Simulation summary

Crystal; Space group; Case; expt.; Functional; Remark; Formation enthalpy [eV per atom]
MnAsTe₂; R3̄m; 2:2 superlattice; -; PBEsol; -; 0.10
Zn₃GaTi₂; R3̄m; -; -; PET-OMat-S (machine-learned potential); -; -0.26
Ir₄Ti₄LuGd; P4/nmm; 2:2 superlattice; -; MACE-MPA-0 (machine-learned potential); -; -0.82
Cu₃PdMg₂; R3̄m; -; -; r2SCAN; -; -0.27
AgCuTh₂AsPO₂; Pm; 2:2 superlattice; -; PBEsol; -; -1.96
ZrSeS; P2/m; -; -; r2SCAN+D3(BJ); -; -1.72
Pd₂IrFeLa₂Sb₄; P4mm; 1:1 superlattice; -; optB88-vdW; doubtful: it includes the strain energy of another functional's geometry; -0.60
Pt₃CuRhTa; R3m; -; -; HSE06; -; -0.31
tetragonal Mo2B; I4/mcm; -; formation enthalpy -106.8 kJ/mol (tetragonal); WC; doubtful: it includes the strain energy of another functional's geometry; -0.35
TaCo4Cu; F-43m; -; -; SCAN; doubtful: it includes the strain energy of another functional's geometry; -0.03
UCuSn; P63/mmc; -; -; MACE-MPA-0 (machine-learned potential); -; -0.03
Al₂AsP; P6̄m2; 1:1 superlattice; -; RPA@r2SCAN; -; -0.41
LaZnAl2Ge; I4mm; -; -; LDA; doubtful: it includes the strain energy of another functional's geometry; -0.48
Ga₃In₃As₂Sb₄; C222; 1:1 superlattice; -; PBEsol; -; 0.01
IrRh₃; P6₃/mmc; -; -; r2SCAN; -; 0.04
Cs2Al2BiAsH2; P3m1; 1 + 1 superlattice; -; TPSS; -; -0.34
W₃Mo₃Si₂; R32; 1:1 superlattice; -; HSE06; -; -0.20
cubic CaGeO₃ perovskite; -; -; CaGeO3 (triclinic, P-1): formation enthalpy -1285.3 kJ/mol (298 K); MACE-MPA-0 (machine-learned potential); -; -2.33
Nb4Co6SiGe; P-3m1; 1 + 1 superlattice; -; OFR2; doubtful: it includes the strain energy of another functional's geometry; -0.40
CdZnK₂F₆; P4/mmm; 1:1 superlattice; -; PBEsol; -; -2.47
Zn₃Cd₃SeSTe₄; P1; 2:2 superlattice; -; PET-MAD-S 1.6 (machine-learned potential); -; -0.64
BiRu₃Ti₂Sb; R3m; 1:1 superlattice; -; r2SCAN; -; -0.43
RhZnTi₄; P4/nmm; 2:2 superlattice; -; r2SCAN; -; -0.44
AgAlCl3I; P1; -; -; r2SCAN; -; -1.26
UCaSi₄; I4̄m2; 1:1 superlattice; -; PET-OMat-S (machine-learned potential); -; -0.30
Fe4Al3Si; P4/mmm; -; -; LDA; doubtful: it includes the strain energy of another functional's geometry; -0.51
SnIr₂Ge; Pbcm; 2:2 superlattice; -; r2SCAN; -; -0.32
CaSrNa₂Sb₂; P4̄m2; 3:3 superlattice; -; PET-MAD-S 1.6 (machine-learned potential); -; -0.97
FeB-type TiSi; Pnma; -; formation enthalpy -39.2 kcal/mol (298 K); optB86b-vdW; doubtful: it includes the strain energy of another functional's geometry; -0.77
Ga2AlBP3Sb; P3m1; 1 + 1 superlattice; -; HSE06; doubtful: it includes the strain energy of another functional's geometry; -0.12
RhY; P6₃/mmc; -; RhY (Pm-3m): formation enthalpy -152 kJ/mol; rev-vdW-DF2; doubtful: it includes the strain energy of another functional's geometry; -0.76
Pt₂NdSi₂; I4/mmm; -; -; r2SCAN; doubtful: the cell isn't fully relaxed; -1.02